G0W0 from r²SCAN gives tetragonal V2O5 (P4/n, no. 85) a G0W0 Fermi surface complexity factor for electrons of 3.4, an electron effective mass m* from single-shot GW along the axis of smallest mass of 0.98 m_0, an assured electron complexity factor (G0W0) of 2.2 and an assured conduction-band density of states effective mass in the G0W0 approximation of 2.25 m_0. G0W0 from r²SCAN, with spin-orbit coupling where it matters, at 300 K gives ZrNbWO6(AsO4) (P42) (start: r²SCAN, carriers: holes) a G0W0 hole density-of-states effective mass of 5.91 m_0. r²SCAN+rVV10 predicts that the tetragonal CuBe2AlTe4(110) surface (I-4, no. 82) (remark: may be polar) has a surface energy of 0.6 J m-2. HSE06 gives monoclinic CuHgGaTe3 (Cm, no. 8) a calculated band gap Eg of 0.5 eV. strained cells' stresses (r²SCAN+rVV10) predicts that tetragonal NaInSb2 (P-42_1m, no. 113) (temperature: 600, bands: hse06, carriers: electrons, doping: 19) has a longitudinal elastic modulus (AMSET input) of 41 GPa. rev-vdW-DF2 gives monoclinic RbBi(CO3)2 (P2_1, no. 4) a net magnetization of 0.0 Bohr magnetons per atom. r2SCAN gives rhombohedral TiAuGa (R3m, no. 160) a heat of formation of -0.4 eV per atom. r2SCAN predicts that tetragonal Cu2SCl (I-42d, no. 122) has a heat of formation of -0.5 eV per atom. r2SCAN gives trigonal Sc9Re12Ru8N6 (P312, no. 149) an atomic volume of 14 Å^3/atom. HSE06 gives tetragonal Ag3CuBe2Si2Se8 (P-4, no. 81) a calculated band gap Eg of 2.5 eV. r²SCAN+U predicts that LiZnCr(PO4)2 (P3) (remark: the magnetic order is undecided) has a net magnetization of 0.2 Bohr magnetons per atom. r²SCAN+rVV10 predicts that Be2PH (P21/c) has a compression modulus of 83 GPa. r2SCAN predicts that the cubic Mg6GeN2Se(110) surface (Fm-3m, no. 225) has a surface energy of 1.1 J m-2. r2SCAN gives rhombohedral GaAlO3 (R3c, no. 161) an interband spacing to the next-higher band at the electron band edge of 3.14 eV, a smallest energy separation to the next band among states near the valence band maximum of 0.00 eV, a hole effective mass in the lightest direction of 1.86 m_0, a highest hole effective mass in any crystal direction of 2.62 m_0, a splitting between the spin-up and spin-down valence band maxima of 0.00 eV and a splitting between the top two valence bands at the VBM of 0.21 eV. r2SCAN predicts that tetragonal TiIr (P4/mmm, no. 123) has a calculated band gap Eg of 0.0 eV. As measured, TiIr (phase not stated) has a band gap of 0 eV (a metal, no gap). r2SCAN predicts that trigonal Gd2N (P-3m1, no. 164) has a theoretical density of 8.09 g/cc, a ΔE vs. competing phases of 9 meV/atom and a density of states at the Fermi level of 0.35 per eV per atom. r2SCAN predicts that hexagonal HfGeC6 (P6_3mc, no. 186) has a hydrostatic piezoelectric strain constant of 25.5 pC/N, a lowest principal piezoelectric d coefficient (E ∥ polar axis) of 0.1 pC/N, a largest shear component of the piezoelectric tensor dij of 9.6 pC/N and a max. thickness-shear k² of 0.8 %. r²SCAN, at 300 K with vibrations predicts that orthorhombic Cs2TlCuVTe4 (P2_12_12_1, no. 19) has a r2SCAN volume at 300 K including vibrational effects of 39.13 Å^3/atom. r2SCAN gives rhombohedral HfZrC (R-3m, no. 166) a current spin polarization P (majority minus minority) of 0.00 %, an ωp,min over all directions of 1.30 eV, a largest plasma energy ħω_p along any direction of 3.15 eV, a ρ0λ of 24.7 10⁻¹⁶ Ω m², a (ρλ)_min (best transport axis) of 18.0 10⁻¹⁶ Ω m² and a ρλ along the worst axis of 100.7 10⁻¹⁶ Ω m². r2SCAN gives hexagonal KW3S3 (P6_3/m, no. 176) a net magnetization of 0.0 Bohr magnetons per atom. r2SCAN gives tetragonal CaPt2Be2 (I4/mmm, no. 139) an atomic volume of 16 Å^3/atom. r²SCAN+U predicts that PtVO4 (C2/m) has a heat of formation of -1.6 eV per atom. r²SCAN's bands fitted to HSE06's (with spin-orbit coupling) predicts that rock-salt LaN (Fm-3m) (temperature: 600, bands: hse06, doping: 19) has a bandgap of the input band structure (HSE06 with spin-orbit coupling, negative if the bands overlap) of 0.65 eV. r2SCAN gives trigonal Ni6Zr7S14 (P3, no. 143) a heat of formation of -1.4 eV per atom. HSE06 predicts that chalcopyrite ZnGeN2 (temperature: 300) has a BTE-predicted c-direction phonon thermal conductivity κph at 300 K in HSE06 of 70.51 W/m·K. r2SCAN gives cubic Nb6AlAs (Pm-3, no. 200) a theoretical density of 8.00 g/cc, a ΔE vs. competing phases of 49 meV/atom, a crystal binding energy relative to isolated atoms of 5.95 eV per atom and a density of states at the Fermi level of 1.41 per eV per atom. r2SCAN predicts that potarite (PdHg) (P4/mmm) has an atomic volume of 18 Å^3/atom. Experimentally, PdHg (P4/mmm) has a volume of 16.91 Å³/atom (diffraction). Boltzmann equation in r²SCAN gives cubic Cs2Si2O3Se2 (P-43m, no. 215) (temperature: 300) an avg. lattice thermal conductivity (LTC) at 300 K with the r2SCAN meta-GGA of 0.42 W/m·K, a smallest principal value of the lattice thermal conductivity tensor at 300 K from the Boltzmann transport equation with r²SCAN of 0.42 W/m·K, a κph anisotropy ratio (max/min, 300 K, r2SCAN-BTE) of 1.00, an average frequency-normalised phonon linewidth at 300 K (Boltzmann transport, r2SCAN) of 4.70 % and a Wigner coherence term as a fraction of the total lattice thermal conductivity at 300 K (r2SCAN, Boltzmann transport) of 31.00 %. r²SCAN+rVV10 gives rhombohedral RbCd7Tl3In3Sb13 (R3m, no. 160) a compression modulus of 38 GPa. r2SCAN predicts that γ-Y2Si2O7 (P21/c) has a r2SCAN electronic dielectric constant of 3.09. r²SCAN+rVV10 predicts that Sr4BiO3 (R-3m) has a calculated band gap Eg of 0.0 eV. r²SCAN+rVV10 predicts that the orthorhombic HfSnGeS4(001) surface (Pnma, no. 62) has a surface energy of 0.3 J m-2.